Simulation summary

We ran DFT-r2SCAN on LiTaRu₂ in Fm3̄m, No. 225 (in the LiWRu₂ lattice) and found that its density of states within about 0.2 eV of the Fermi level is 0.728 states/eV per atom, its mean Fermi velocity is 4.343 10⁵ m/s, its shear modulus (Hill average) is 75.87 GPa, its Young's modulus (Hill average) is 205.3 GPa, its elastic constant C11 is 346.6 GPa and its elastic constant C12 is 175.9 GPa.
We ran r²SCAN+rVV10 on MnFePt₂ in I4̄m2, No. 119 (-0.5% axial strain in the [001] direction) and found that its density of states within about 0.2 eV of the Fermi level is 0.491 states/eV per atom, its mean Fermi velocity is 4.409 10⁵ m/s, its spin polarisation near the Fermi level is 41.55 % and its largest spin moment on one atom is 3.917 μB.
When Ag2AuAsCl6 in Fm-3m (on the lattice of K2AuAsCl6) is calculated with DFT-PBEsol (remark: doubtful), the density of states within about 0.2 eV of the Fermi level is 0.128 states/eV per atom.
When Si₂CGe in P4̄m2, No. 115 is calculated with DFT (LDA), the density of states within about 0.2 eV of the Fermi level is 0.204 states/eV per atom.
We ran DFT (LDA) on L12 Ni3Fe in Pm-3m (at 5 GPa) and found that its density of states within about 0.2 eV of the Fermi level is 0.812 states/eV per atom, its mean Fermi velocity is 2.686 10⁵ m/s, its spin polarisation near the Fermi level is -60.44 % and its largest spin moment on one atom is 2.731 μB. In the lab, Ni3Fe (Cu3Au type, Pm-3m) at ambient pressure shows an ordered moment of 2.97 μB (for Fe, ordered, neutron diffraction).
We ran PBEsol+SOC on a sheet of HfSTe (on the lattice of MoSTe) and found that its density of states within about 0.2 eV of the Fermi level is 1.059 states/eV per atom.
We ran DFT-PBEsol on MnFe₅Co in Cm, No. 8 and found that its density of states within about 0.2 eV of the Fermi level is 0.961 states/eV per atom, its spin polarisation near the Fermi level is 40.97 % and its largest spin moment on one atom is 2.395 μB.
We ran DFT-PBEsol on tetragonal WSi₂ in I4/mmm, No. 139 and found that its density of states within about 0.2 eV of the Fermi level is 0.086 states/eV per atom, its shear modulus (Hill average) is 199.0 GPa, its Young's modulus (Hill average) is 464.7 GPa, its energy relative to the P6222 structure is -66.06 meV/atom, its Poisson's ratio (Hill average) is 0.168 and its longitudinal speed of sound in a polycrystal is 7.093 km/s. Experiment gives it a shear modulus of 204 GPa, a Young's modulus of 467.9 GPa and a Poisson's ratio of 0.15 (single crystal, ultrasonic pulse echo at room temperature).